crystal & symmetry & case & theory & result & experiment \\
\hline
CdPTe3 & C2/m, #12 & uniaxially strained by -2.25% along [100] & HSE06@PBE & calculated direct band gap 1.080 eV & - \\
AlGaInSb3 & Cm, #8 & - & DFT (r2SCAN) & mean atomic volume 31.0 Å3/atom & - \\
La2MnAlO6 & C2/m & - & MACE-MPA-0 (machine-learned potential) & mean atomic volume 12.0 Å3/atom & - \\
SnO2 & P6222, #180 & - & MACE-MPA-0 (machine-learned potential) & mean atomic volume 23.0 Å3/atom & SnO2 (P42/mnm): volume 11.92 Å³/atom (diffraction) \\